DFT-PBEsol run on ordered Mg0.2Cd0.8O (I-4) finished: lowest optical phonon at the zone centre (negative if imaginary) = 77.21 cm⁻¹, mean lattice thermal conductivity at 300 K = 7.461 W/(m K), lattice thermal conductivity across the c axis at 300 K = 7.733 W/(m K), mean lattice thermal conductivity at 300 K with a single isotope of each element = 7.624 W/(m K)
DFT (LDA) run on chalcopyrite silver indium selenide finished: volume = 27 Å³ per atom [observed: volume 27.00 Å³/atom (diffraction)]
PBEsol+DMFT run on FeIr3 (R-3m) finished: largest lasting moment of a d shell in the paramagnet = 1.138 μB, largest instantaneous moment of a d shell = 2.166 μB, mass enhancement of the quasiparticles = 1.594
DFT-r2SCAN run on LaSc2NS2 (P-3m1) finished: density of states within about 0.2 eV of the Fermi level = 0.340 states/eV per atom
HSE12s run on SrMgZnSi2 (I-4m2), with the lattice vectors of SrAgZnSi2 finished: density of states within about 0.2 eV of the Fermi level = 0.133 states/eV per atom
DFT (LDA) run on Sb2O2Te (I4/mmm) finished: energy of formation = -1.1 eV per atom
DFT-r2SCAN run on Ni2SnSb (P-6m2), (0001)-plane biaxial strain: +2.4%, cell clamped out of plane finished: resistivity times mean free path, ρλ (in the basal plane) = 8.219 10⁻¹⁶ Ω m², resistivity times mean free path, ρλ (along c) = 18.00 10⁻¹⁶ Ω m², energy relative to the unstrained cell = 16.50 meV/atom, mean in-plane stress, positive in tension = 6.203 GPa
PET-OMat-S+D3(BJ) (machine-learned potential) run on Al6As5Sb (P3m1), (0001) biaxial strain, ε = -1.5% finished: volume = 23 Å³ per atom
MACE-MPA-0 (machine-learned potential) run on VSe2 (Pbca) (remark: without LO-TO splitting) finished: top optical phonon = 204 cm⁻¹
PET-MAD-S 1.6 (machine-learned potential) run on CaCdGe (P4/nmm), with the lattice vectors of CaMgGe (remark: without LO-TO splitting) finished: top optical phonon = 194 cm⁻¹
SOGGA run on L12 Au3Ni (Pm-3m) finished: Drude plasma energy (mean over directions) = 6.009 eV, resistivity times mean free path, ρλ (mean over directions) = 9.146 10⁻¹⁶ Ω m²
PBEsol+D3(BJ) run on ZnSiPSb (Cc), (001) biaxial strain, ε = +0.75% finished: theoretical band gap = 0.7 eV
DFT-PBEsol run on Cd3Zn2Te5 (I-4m2) (remark: without LO-TO splitting) finished: top optical phonon = 183 cm⁻¹
PET-OMAD-S (machine-learned potential) run on Ru4Al3Ge (Im-3m) finished: energy of formation = -0.6 eV per atom
PET-MAD-S 1.6 (machine-learned potential) run on Rb2AcYTe3S (Pm) finished: energy of formation = -1.8 eV per atom
DFT-r2SCAN run on ZrNi2As2 (P-3m1) finished: volume = 16 Å³ per atom